DFT results

Formula, Symmetry, Case, Theory, Remark, Result, expt.
InGaAl2S6, P-3m1, -, PBE+D2, -, orientationally averaged effective hole mass (harmonic average) 0.329 m₀, -
rutile titanium dioxide, P4_2/mnm, -, PBE, doubtful, m_e* 0.85 m₀, "TiO2 (anatase, I41/amd): electron mass 1 m_e (approximate)"
CuFeTaO4, P4_322, -, PBE+U, -, E_form -2.09 eV per atom, -
silica, P6_222, -, BLYP, -, mean atomic volume 14.2 Å3/atom, volume 13.23 Å³/atom (diffraction)
In4GaP5, Cm, (010) plane strained biaxially by +3%, LDA, -, theoretical energy gap 0.24 eV, "unstrained Ga0.2In0.8P (alloy, F-43m): band gap 1.54 eV (single crystal, 300 K, direct, absorption)"
calcite-type indium borate, -, -, revPBE+SOC, -, theoretical minimum direct energy gap 3.450 eV, -
MnFeCo2, P2/m, "+2.4% biaxial strain in the (010) plane, other dimensions held", PBEsol, -, mean Fermi velocity ⟨v_F⟩ 2.569 10⁵ m/s; degree of spin polarisation around E_F -3.21 %; largest local magnetic moment (spin contribution) 2.570 μ_B; ⟨σ_∥⟩ (tension positive) 9.195 GPa, -
SrAl2Si2, P-3m1, -, r2SCAN, -, E_form -0.36 eV per atom, -